DFT results

YVCu2Si4 (yttrium vanadium copper silicide) (P4mm) was studied in PBEsol, where its volume equals 15 Å³/atom.

Al2PAs (R3m) was studied in PET-OMat-S+D3(BJ) (machine-learned potential), where its volume equals 21 Å³/atom.

In4Ga2P3Sb3 (Cm) ((001) plane strained biaxially by -0.8%) was studied in PBEsol, where its volume equals 27 Å³/atom.

Within MACE-MPA-0 (machine-learned potential), orthorhombic PtSi is found to have a volume of 15 Å³/atom. When PtSi (Pnma) is measured, the volume is 14.79 Å³/atom (diffraction).

intermetallic Mg2Ag3In3 (P-6m2) ((0001) plane strained biaxially by -2.4%) was studied in LDA, where its volume equals 19 Å³/atom.

intermetallic CaMn5Ir2 (Amm2) was studied in PBE, where its volume equals 16 Å³/atom.

Within SevenNet-l3i5 (machine-learned potential), InScO3 (indium scandium oxide) (C2/m) is found to have a volume of 13 Å³/atom.

Within Stillinger-Weber (force field), ZnCdSeTe (P3m1) ((11-20) plane strained biaxially by +2%) is found to have a volume of 29 Å³/atom.